Calculated properties

## KH₂I [Pmmn]
HISS results
theoretical min. direct gap: 5.641 eV

## TiRhAl₅ [P4/mmm]
DFT (r2SCAN) results
remark: without LO-TO splitting
maximum zone-center phonon frequency (no LO-TO splitting): 365 cm⁻¹

## AgCd2InS4 [I-42m], at 1.5 GPa
evGW0@PBEsol results
theoretical VBM–CBM gap: 1.62 eV

## Ag₆Au₂TeSe₃ [R3]
DFT (r2SCAN) results
highest Gamma-point phonon wavenumber of the calculated cell: 215.8 cm⁻¹
energy of mixing ΔE_mix (reference states: Ag₃AuSe₂ and Ag₃AuTe₂, both in space group R32): 1.351 meV per atom

## Ca₂AlCoO₅ [P1]
hybrid DFT (HSE06) results
remark: not the ground state
largest local spin magnetic moment μ_spin: 2.954 μB

## V₂GeO [R3m]
DFT-PBEsol results
density of states within about 0.2 eV of the Fermi energy: 1.083 states/eV per atom
average band velocity magnitude at EF: 1.699 10⁵ m/s

## BaSrPtGe [R3m]
SCAN results
formation energy per atom: -0.86 eV atom⁻¹

## Au₂HgSiS₄ [I4̄2m]
PET-OMat-S (machine-learned potential) results
formation energy per atom: -0.17 eV atom⁻¹

## In₂AlN₂Sb [P3m1]
DFT (r2SCAN) results
formation energy per atom: -0.17 eV atom⁻¹

## Au6InSn [Fm-3m]
DFT-PBEsol results
lowest zone-centre optic mode frequency (negative when imaginary): 34.43 cm⁻¹

## TaAl2 [P4/mmm]
WC results
density of states within about 0.4 eV of the Fermi energy: 0.631 states/eV per atom
highest Gamma-point phonon wavenumber of the calculated cell: 351.4 cm⁻¹

## Ge₄Sn₃C [Pm]
hybrid DFT (HSE06) results
formation energy per atom: 0.38 eV atom⁻¹

## La₄Pt₄Bi₃Sb [Imm2]
DFT (r2SCAN) results
formation energy per atom: -1.13 eV atom⁻¹

## MgInZr₈Ag₂ [I4/mmm], on the lattice of MgInZr8Cu2
r2SCAN-L results
theoretical VBM–CBM gap: 0.00 eV

## MoPt₂ [Immm], -0.8% biaxial strain in the (100) plane
HISS results
mean atomic volume: 14.6 Å3/atom
observed: unstrained MoPt2 (Immm): volume 14.77 Å³/atom (diffraction)

## Hf₂ZrTaN₄ [P3m1]
DFT-PBEsol results
density of states within about 0.2 eV of the Fermi energy: 0.339 states/eV per atom
polycrystalline shear modulus in the Voigt-Reuss-Hill approximation: 170.9 GPa
polycrystalline Young's modulus (Hill): 429.5 GPa
elastic stiffness c11: 552.8 GPa
elastic stiffness c12: 156.9 GPa
elastic stiffness c13: 166.4 GPa